1. calcium zirconium sulfide (CaZrS3) in R3c: r2SCAN+D3 computed band gap 1.9 eV
2. Cu3BS3 in P63: hybrid DFT (HSE06) computed band gap 2.5 eV
3. Ni3Sc2Si4 in Cmce: DFT-PBE computed band gap 0.0 eV
4. Zr2Mg3F14 in C2/m: hybrid DFT (HSE06) computed band gap 7.3 eV
5. LuCmO3 in R-3: hybrid DFT (HSE06) computed band gap 4.7 eV
6. lithium manganese(III) oxide (LiMnO2) in Pnma: r2SCAN+U+rVV10 computed band gap 2.0 eV
7. brookite TiO2 in Pbca: an optimally tuned hybrid computed band gap 4.0 eV [experimental value: band gap 3.2 eV (brookite, direct)]
8. disodium chromate (Na2CrO4) in I-4: DFT (r2SCAN) computed band gap 3.0 eV
9. Zr2YLiO6 in Pmc2_1: hybrid DFT (HSE06) computed band gap 6.0 eV
10. NiMnGe in P-62m: DFT-PBE computed band gap 0.0 eV
11. BaKAs in P6_3/mmc: hybrid DFT (HSE06) computed band gap 0.8 eV
12. NiPrTeO6 in P-31c: DFT (r2SCAN) (remark: 4f levels left out) computed band gap 0.7 eV
13. RhTiP in F-43m: hybrid DFT (HSE06) computed band gap 1.6 eV
14. beta-niobium oxynitride: GW (G₀W₀@r2SCAN) computed band gap 2.5 eV [experimental value: NbON (P21/c): band gap 2.1 eV (film)]
15. Mn3SbO6 in P1: r2SCAN+rVV10 computed band gap 0.9 eV
16. BiPbSe2Br in C2/m: r2SCAN+rVV10 computed band gap 1.2 eV
17. Sn2InKS6 in Cm: hybrid DFT (HSE06) computed band gap 2.6 eV [experimental value: Sn2InKS6 (layered SnS2-derived, trigonal, R-3m): band gap 2.17 eV (powder, 300 K, UV-Vis diffuse reflectance)]
18. lithium cesium sulfate (CsLiSO4) in F-43m: DD-r2SCANH with spin-orbit coupling computed band gap 9.8 eV
19. Mg2CaP2 in P-3m1: DFT-PBE computed band gap 1.4 eV
20. RbScCr2O8 in P-3m1: DFT (r2SCAN) computed band gap 2.6 eV
21. Cu2As2Te3I2 in P-3m1: hybrid DFT (HSE06) computed band gap 0.8 eV
22. vacancy-ordered double perovskite PdCs2I6: DFT-PBE computed band gap 0.1 eV
23. CoFe2As in P4/mmm: DFT (r2SCAN) computed band gap 0.0 eV
24. potassium hydroxide (KOH) in P4/nmm: hybrid DFT (HSE06) computed band gap 5.7 eV